Calculated properties

* 1T-TiSe2 in P-3m1: rVV10 volume per atom 22.4 Å³/atom; vs expt.: volume = 21.80 Å³/atom (diffraction)
* FeIn3 in P4_2/mnm, #136: HISS (remark: doubtful: a missing or small moment may come from starting with too little spin, or none) volume per atom 20.3 Å³/atom
* Li3Lu3Zn2Ag in P-62m, #189: GGA-PBEsol volume per atom 19.7 Å³/atom
* Y2Sc2AlN5 in R3m, #160, ε_[1-100] = -2%, uniaxial: r²SCAN volume per atom 11.9 Å³/atom